| crystal | space group | case | functional | remark | result | expt. |
|---|---|---|---|---|---|---|
| FeGaO4 | I41md | biaxially strained by +1.6% in the (001) plane | PBEsol | - | D(E) averaged from about 0.4 eV below to about 0.4 eV above E_F 0.340 states/eV per atom; maximum site-projected spin moment 2.018 μ_B; E(ε) − E(0) 5.131 meV per atom; mean in-plane stress (negative in compression) 5.256 GPa | - |
| Y3In3ZrTe8 | R-3m | - | r2SCAN | - | isotropic shear modulus μ (Hill approximation) 20.26 GPa; Young's modulus (Voigt–Reuss–Hill average) 48.59 GPa; elastic constant C11 58.42 GPa; elastic constant C12 13.39 GPa; elastic constant C13 14.40 GPa; elastic constant C33 43.21 GPa | - |
| FeAlGe | I4mm | - | r2SCAN | - | relative energy E_rel (reference: P4/nmm structure) 31.97 meV per atom; Poisson's ratio (Hill) 0.254; longitudinal sound velocity v_l (polycrystalline) 6.391 km s⁻¹; polycrystalline shear wave velocity 3.667 km s⁻¹; Debye temperature (elastic) 516.0 K | - |
| CaMnF6 | Fm-3m | - | vdW-DF-C09 | - | E_f -3.09 eV per atom | - |
| BeCd6Se7 | R3 | - | LDA | - | average electron effective mass 0.06 m_0 | - |
| MnIr5 | Cmmm | - | PET-OMat-S (machine-learned potential) | - | E_f -0.11 eV per atom | - |
| ordered InP0.5As0.5 | Pm | biaxially strained by +1% in the (100) plane | PET-OMAD-S (machine-learned potential) | - | E(ε) − E(0) 1.804 meV per atom; mean in-plane stress (negative in compression) 1.061 GPa | - |
| K3NaAg2SbBi | Pm | Pm configuration, 52% heteroatomic pairs | HSE06 | - | unit-cell edge length a 6.872 Å; lattice parameter b 6.191 Å; c 6.498 Å; crystallographic density D_x 4.219 g cm⁻³; mean nearest-neighbour distance 3.126 Å | - |
| V2Mn4GeSi | I4mm | - | r2SCAN | doubtful | atomic volume 11.6 A^3/atom | - |
| MnNi5Zn6 | Immm | - | BLYP | - | D(E) averaged from about 0.4 eV below to about 0.4 eV above E_F 0.437 states/eV per atom; spin polarization around the Fermi energy -24.05 %; maximum site-projected spin moment 3.071 μ_B | - |
| NaLi2MoO4 | P-42c | - | PBEsol | doubtful: the gap is so narrow that the bands may be inverted | average electron effective mass 2.45 m_0 | - |
| pyrochlore Ca2Ta2O7 | - | +2% biaxial strain parallel to (001), zero out-of-plane strain | mBJ | - | computed band-gap energy 3.15 eV | - |
| C16H22Br6F2As2Sn | P-1 | - | SevenNet-l3i5+D3(BJ) (machine-learned potential) | - | bulk modulus 9 GPa | - |
| Ta3Cr2Mo4 | P-3m1 | ε = +2.25% along [1-100], all other strain components zero | HSE06 | - | D(E) averaged from about 0.2 eV below to about 0.2 eV above E_F 0.479 states/eV per atom; E(ε) − E(0) 8.370 meV per atom; uniaxial stress (tension positive) 7.315 GPa | - |
| SnNbMo2S8 | P-6m2 | - | rev-vdW-DF2 | - | D(E) averaged from about 0.4 eV below to about 0.4 eV above E_F 0.259 states/eV per atom | - |
| Sr2Mn2CP2 | C2/m | - | PET-OMat-S (machine-learned potential) | without LO-TO splitting | ω_max(Γ) 666 cm⁻¹ | - |
| ZnSiSbP | I212121 | in the ZnSiSbAs lattice | PBEsol | - | bulk modulus 51 GPa | - |
| Cr3Pd | Pm-3n | on the lattice of V3Pd | SCAN+rVV10 | - | spin polarization around the Fermi energy -28.16 %; maximum site-projected spin moment 1.161 μ_B | - |
| Ca4RhIn3 | Pmm2 | - | AM05 | - | D(E) averaged from about 0.2 eV below to about 0.2 eV above E_F 0.529 states/eV per atom | - |
| hexagonal Cr2N | - | [1-100] axis strained uniaxially by +2% | WC | - | D(E) averaged from about 0.2 eV below to about 0.2 eV above E_F 1.017 states/eV per atom | - |
| LuIrAl | P-62m | biaxially strained by -3.6% in the (0001) plane | PBEsol | doubtful | E(ε) − E(0) 13.45 meV per atom | - |
| Ca3LaS4 | Cmmm | - | r2SCAN | - | E_f -2.41 eV per atom | - |
| Ti6CuP2 | P-62m | - | HSE06 | - | E_f -0.76 eV per atom | - |
| SrAl2TiO6 | R32 | - | LDA | - | E_f -3.25 eV per atom | - |
| RuCo2NiAl4 | P4/mmm | biaxially strained by +2.4% in the (100) plane | HSE06 | - | magnetization M 0.21 μB/atom | - |
| Zn2SnMg2Se5 | I4mm | - | MACE-MPA-0 (machine-learned potential) | - | atomic volume 22.0 A^3/atom | - |
| β-CuCNS | P63mc | - | DD-r2SCANH | - | computed minimum direct band gap 4.204 eV | CuCNS (rhombohedral beta-CuCNS, R3m): smallest direct gap = 3.84 eV (film, UV-vis absorption) |
| Co5Ga4Al | P4/mmm | +0.75% uniaxial strain along [110] | LDA | - | computed band-gap energy 0.00 eV | - |
| ZrTi6Sn4 | R-3m | biaxially strained by +1% in the (0001) plane | PBEsol | - | atomic volume 19.0 A^3/atom | - |
| RhAgRu6 | P2/m | - | PBEsol | - | bulk modulus 289 GPa | - |
| ordered SrS0.25Se0.75 | P4/mmm | - | SevenNet-0 (machine-learned potential) | - | atomic volume 30.4 A^3/atom | - |
| ordered ZnSe0.5S0.5 | P-4m2 | - | r2SCAN | - | average electron effective mass 0.16 m_0 | - |